At the r2SCAN meta-GGA level, Rb$_6$Si$_{10}$O$_{23}$ in Amm2 shows a volume of 15.8 A^3/atom. When Rb6Si10O23 (Amm2) is measured, the volume is 15.73 Å³/atom (diffraction).

At the the Boltzmann equation for a metal (r2SCAN, scaled by Ziman's formula, with PBEsol's spin-orbit correction) level, CaPtIn in Pnma shows a r2SCAN Ziman electron-phonon resistivity at 77 K, SOC-corrected where applicable of 4.42 μΩ·cm.